Calculated properties

According to HSE06, trigonal Mg4SnGeO8 (P3m1) has a theoretical smallest valence-to-conduction band gap at the same k-point of 4.469 eV.

In the lab, MgZnO2 (alloy, P63mc) shows a band gap of 4.5 eV (film). At the DD-r²SCANH level, trigonal MgZnO2 (P-3m1) (uniaxial strain ∥ [0001]: +0.5%) shows a theoretical smallest valence-to-conduction band gap at the same k-point of 4.802 eV.

According to HSE06, trigonal BeCdHgSe3 (P3m1) has a theoretical smallest valence-to-conduction band gap at the same k-point of 1.262 eV.

At the optB88-vdW level, orthorhombic SrCaBeP2 (Cmc21) shows a theoretical smallest valence-to-conduction band gap at the same k-point of 1.123 eV.

Experimentally, unstrained ZrS3 (ZrSe3 type, P21/m) has a smallest direct gap of 2.57 eV (single crystal, E perpendicular to b, optical absorption). At the HSE06+D3(BJ) level, monoclinic ZrS3 (P21/m) (uniaxial strain ∥ [010]: +3%) shows a theoretical smallest valence-to-conduction band gap at the same k-point of 2.161 eV, an E_strain of 8.140 meV/atom and a stress along the uniaxial loading direction (positive for tension) of 4.301 GPa.

At the HISS level, Li2ZnSnSeTe3 (Cm) shows a theoretical smallest valence-to-conduction band gap at the same k-point of 1.706 eV.

At the HSE06 level, tetragonal NaBaAgSnS4 (I-4) (at a pressure of 1 GPa) shows a theoretical smallest valence-to-conduction band gap at the same k-point of 2.777 eV.

According to LDA, Ruddlesden-Popper Ba2SnO4 has a theoretical smallest valence-to-conduction band gap at the same k-point of 3.049 eV.

Measurements on Cu2CdSiS4 (Pmn21) find a band gap of 2.45 eV (orthorhombic). At the HLE17 level, Cu2CdSiS4 (Pmn21) shows a theoretical smallest valence-to-conduction band gap at the same k-point of 2.003 eV.

At the HSE06 level, orthorhombic ScGaAlN3 (Imm2) (uniaxial strain ∥ [010]: -1.5%) shows a theoretical smallest valence-to-conduction band gap at the same k-point of 3.341 eV.

At the HSE06 level, trigonal SnSiC (P-3m1) (uniaxial strain ∥ [1-100]: +1.5%) (remark: doubtful) shows a theoretical smallest valence-to-conduction band gap at the same k-point of 0.206 eV.

At the HSE06 level, rhombohedral LuCdPO (R-3m) (lattice parameters set to LuZnPO values) shows a theoretical smallest valence-to-conduction band gap at the same k-point of 1.300 eV.

At the r2SCAN level, monoclinic BiSbV2O8 (P2) (ε_biax = +4.5% in the (100) plane) shows a theoretical smallest valence-to-conduction band gap at the same k-point of 2.743 eV.

According to evGW@r²SCAN, rhombohedral PbZrO3 (R-3c) (lattice parameters set to BaZrO3 values) has a theoretical smallest valence-to-conduction band gap at the same k-point of 3.502 eV.

According to HSEsol, trigonal Sb2GaN2As (P3m1) has a theoretical smallest valence-to-conduction band gap at the same k-point of 1.199 eV, a shear modulus (VRH average) of 27.65 GPa, a Young's modulus (Voigt–Reuss–Hill average) of 75.15 GPa, an elastic tensor component C11 of 139.9 GPa, an elastic tensor component C12 of 120.3 GPa and an elastic tensor component C13 of 36.42 GPa.

At the r²SCAN+D3(BJ) level, rhombohedral CaAgSeCl (R-3m) (ε_biax = +1.5% in the (0001) plane) shows a theoretical smallest valence-to-conduction band gap at the same k-point of 2.099 eV.

At the MGGAC level, orthorhombic Cd2GaPN4 (Pmn21) (lattice parameters set to Cd2InPN4 values) shows a theoretical smallest valence-to-conduction band gap at the same k-point of 0.956 eV.

According to PBEsol, tetragonal Zn2SSe (P-4m2) has a theoretical smallest valence-to-conduction band gap at the same k-point of 1.557 eV.

When unstrained ZnO (wurtzite, P63mc) is measured, the band gap is 3.37 eV (bulk). At the r2SCAN level, rocksalt ZnO (uniaxial strain ∥ [001]: +1%) shows a theoretical smallest valence-to-conduction band gap at the same k-point of 2.940 eV.

According to DD-r²SCANH, trigonal LiLuTe2 (P3m1) has a theoretical smallest valence-to-conduction band gap at the same k-point of 3.320 eV.

At the evGW@r²SCAN level, rhombohedral Al5As2Bi3 (R3m) (lattice parameters set to Al5As2Sb3 values) shows a theoretical smallest valence-to-conduction band gap at the same k-point of 0.875 eV.

According to HSEsol, WOCl4 (I4) (+1% biaxial strain in the (001) plane) has a theoretical smallest valence-to-conduction band gap at the same k-point of 2.972 eV.

At the sX-LDA level, Zn2HgAsI3 (Pm) (+2.4% biaxial strain in the (010) plane, other dimensions held) shows a theoretical smallest valence-to-conduction band gap at the same k-point of 1.341 eV.

At the r²SCAN+D3(BJ)-ATM level, hexagonal Al5C3N (P63mc) (ε_biax = -3% in the (10-10) plane) shows a theoretical smallest valence-to-conduction band gap at the same k-point of 1.638 eV.

At the HSE06 level, B2NP (P-4m2) (+3% biaxial strain in the (110) plane, other dimensions held) shows a theoretical smallest valence-to-conduction band gap at the same k-point of 2.266 eV.

At the HSE06 level, rhombohedral FrLuSe2 (R-3m) (ε_biax = -0.8% in the (10-10) plane) shows a theoretical smallest valence-to-conduction band gap at the same k-point of 2.824 eV.

At the r²SCAN+D3(BJ) level, InGaS2 (P21/m) (+2.4% biaxial strain in the (010) plane, other dimensions held) shows a theoretical smallest valence-to-conduction band gap at the same k-point of 1.577 eV.

At the r2SCAN level, Al6P3AsSb2 (P3m1) (+1% uniaxial strain along [0001]) shows a theoretical smallest valence-to-conduction band gap at the same k-point of 0.556 eV.

At the HSEsol level, rhombohedral ZnTiF6 (R-3) shows a theoretical smallest valence-to-conduction band gap at the same k-point of 6.447 eV.

According to TASK, orthorhombic Mg2Cd2SeTe3 (Amm2) has a theoretical smallest valence-to-conduction band gap at the same k-point of 2.708 eV.

According to DD-r²SCANH, tetragonal MgGa2SiSb4 (I-42m) has a theoretical smallest valence-to-conduction band gap at the same k-point of 0.849 eV.

At the r2SCAN level, trigonal Hg2Mg4SeTe5 (P3m1) shows a theoretical smallest valence-to-conduction band gap at the same k-point of 0.282 eV.